AgAlSiS4 (C2) / r²SCAN / computed band gap: 2.51 eV
AgCuAlInS4 (I-4) / r²SCAN / computed band gap: 0.86 eV
CaMnAsH (P4/nmm), 5 GPa / v2-sregTM / computed band gap: 0.00 eV
Y2CoPt3Si4 (P-4m2) / HSE12s / computed band gap: 0.00 eV
Ga2NSb (P3m1) / WC / computed band gap: 0.00 eV
Ca4Ir2Co2AlGa (C2) / HISS / computed band gap: 0.00 eV
Ge2SnSiO8 (Pmmm) / GW (G₀W₀@PBEsol) / computed band gap: 3.77 eV
Pb3Cd3S2Se4 (P-3m1) / HSE / computed band gap: 0.81 eV
GaAlBSb3 (Cm) / r²SCAN / computed band gap: 0.28 eV
TaMn2P2 (I4/mmm) / optB88-vdW / computed band gap: 0.00 eV
C6H6N4O2 (P-1) / r²SCAN / computed band gap: 2.71 eV
B31 nickel monosilicide, shear strain of +1.8% between the [001] and [100] directions / HSEsol / computed band gap: 0.00 eV; vs expt.: unstrained NiSi (Pnma): band gap = 0 eV (a metal, no gap)
C12H8AuN5O3 (C2) / DFT-LDA / computed band gap: 1.10 eV
Sn3S (Pmm2) / DFT-LDA / computed band gap: 0.00 eV
BaPt3Ge (I4mm), in the unit cell of BaAu3Ge / MS-B86bl / computed band gap: 0.00 eV
Hg3PbTe4 (Pm-3m) / SCAN / computed band gap: 0.00 eV